First-principles data

Q: What does PBEsol give for ruthenium nickel silicide (RuNiSi4) in R-3m, No. 166 (under 7.5 GPa pressure)?
A: The cell volume per atom is 13.3 A^3/atom.

Task: estimate the SevenNet-0 (machine-learned potential) result for silver nickelate in Cmcm, No. 63.
Answer: cell volume per atom 12.0 A^3/atom
Experiment gives AgNiO2 (R-3m) a volume of 11.45 Å³/atom (diffraction).

Task: estimate the PBEsol result for ordered Pt2Ge0.5Si0.5 in C2/m, No. 12.
Answer: cell volume per atom 15.8 A^3/atom

Q: What does PBE give for lithium gold fluoride (Li2Au3F6) in C2/m, No. 12?
A: The cell volume per atom is 14.8 A^3/atom.

Q: What does r²SCAN give for body-centered tetragonal indium (remark: doubtful)?
A: The cell volume per atom is 26.6 A^3/atom.
Measurements on it find a volume of 26.02 Å³/atom (diffraction).

Task: estimate the PET-OMat-S (machine-learned potential) result for SnSi6Ge7 in C2.
Answer: cell volume per atom 22.9 A^3/atom

Q: What does PBEsol give for the Pt-Mn-Ga compound Pt2MnGa in Fm-3m, No. 225?
A: The cell volume per atom is 14.5 A^3/atom.

Task: estimate the PET-OMat-S (machine-learned potential) result for iridium nickel silicide (IrNi3Si4) in Pm, No. 6.
Answer: cell volume per atom 12.8 A^3/atom

Q: What does PET-OMat-S (machine-learned potential) give for the Co-Ag-Cu compound CoAg3Cu2 in P4mm, No. 99 (under 3 GPa pressure)?
A: The cell volume per atom is 14.3 A^3/atom.

Q: What does PET-OMat-S (machine-learned potential) give for yttrium aluminum nitride (YAl2N3) in P3m1, No. 156?
A: The cell volume per atom is 13.0 A^3/atom.

Q: What does PET-MAD-S 1.6 (machine-learned potential) give for potassium scandium hafnium oxide (KScHf2O6) in Amm2, No. 38 (under 10 GPa pressure)?
A: The cell volume per atom is 13.0 A^3/atom.

Task: estimate the r²SCAN result for barium strontium titanium oxide (Ba2SrTi3O9) in Cmmm, No. 65 (ε_[100] = +1.6%, uniaxial).
Answer: cell volume per atom 12.6 A^3/atom

Q: What does PBE give for Mg1 S1 Se1 Zn1 in P3m1, No. 156 ((0001) in-plane biaxial strain of +3%)?
A: The cell volume per atom is 24.3 A^3/atom.

Task: estimate the PET-OMat-S (machine-learned potential) result for Ru5Rh in C2/m (+0.8% biaxial strain in the (001) plane).
Answer: cell volume per atom 14.0 A^3/atom

Q: What does PBEsol give for hexagonal rhenium diboride (ε_[1-100] = +1%, uniaxial)?
A: The cell volume per atom is 9.1 A^3/atom.
In experiments on unstrained ReB2 (P63/mmc), the volume is 9.08 Å³/atom (diffraction).

Task: estimate the SCAN result for spinel magnesium gallate in Fd-3m, No. 227.
Answer: cell volume per atom 10.3 A^3/atom

Task: estimate the PET-MAD-S 1.6 (machine-learned potential) result for Cu6 Se5 Te1 in P3m1, No. 156 ((0001) in-plane biaxial strain of -1%).
Answer: cell volume per atom 20.2 A^3/atom

Task: estimate the LDA result for rutile titanium dioxide.
Answer: cell volume per atom 10.1 A^3/atom
When it is measured, the volume is 10.40 Å³/atom (diffraction).

Q: What does PBE give for ordered W0.75Mo0.25Si2 in C2/m, No. 12 (under 5 GPa pressure)?
A: The cell volume per atom is 13.4 A^3/atom.

Q: What does LDA give for AlIn3P4 in P-43m?
A: The cell volume per atom is 23.4 A^3/atom.

Task: estimate the PBEsol result for ordered Sn0.5Si0.5O2 in P2_1/c, No. 14 (under 2 GPa pressure).
Answer: cell volume per atom 9.8 A^3/atom

Q: What does PBE give for Mn1 O1 S1 Zn1 in P3m1, No. 156 (ε_[0001] = -2.25%, uniaxial)?
A: The cell volume per atom is 16.6 A^3/atom.

Q: What does SevenNet-0 (machine-learned potential) give for Ag2Au2SSe in Amm2?
A: The cell volume per atom is 23.1 A^3/atom.

Task: estimate the PBEsol result for Ruddlesden-Popper strontium orthostannate in I4/mmm, No. 139 ((100) in-plane biaxial strain of -1.2%).
Answer: cell volume per atom 14.6 A^3/atom

Q: What does RPBE give for ordered Sn0.25Si0.75 in P-3m1, No. 164?
A: The cell volume per atom is 24.6 A^3/atom.

Q: What does r²SCAN give for alpha-NbPd3 ((100) in-plane biaxial strain of +1.6%)?
A: The cell volume per atom is 15.5 A^3/atom.
In experiments on unstrained NbPd3 (I4/mmm), the volume is 15.01 Å³/atom (diffraction).

Q: What does PET-OMAD-S+D3(BJ) (machine-learned potential) give for S1 Te1 W1 in Cm, No. 8 (ε_[100] = -0.8%, uniaxial)?
A: The cell volume per atom is 20.1 A^3/atom.

Q: What does LDA give for TiMg in R-3m?
A: The cell volume per atom is 17.9 A^3/atom.

Q: What does LDA give for ordered Sn0.2Si0.8C in R3m, No. 160?
A: The cell volume per atom is 11.1 A^3/atom.

Task: estimate the PBEsol result for cesium bismuth oxide (CsBiO3) in Pm-3m, No. 221 (ε_[001] = -0.8%, uniaxial).
Answer: cell volume per atom 16.3 A^3/atom

Task: estimate the PBE result for the Au-Cd compound AuCd in P6_3/mmc, No. 194.
Answer: cell volume per atom 23.1 A^3/atom
Experimentally, AuCd (Pm-3m) has a volume of 18.30 Å³/atom (diffraction).

Task: estimate the PBEsol result for ordered Hf0.25Zr0.75O2 in Pmm2, No. 25 ((001) in-plane biaxial strain of -2%).
Answer: cell volume per atom 10.7 A^3/atom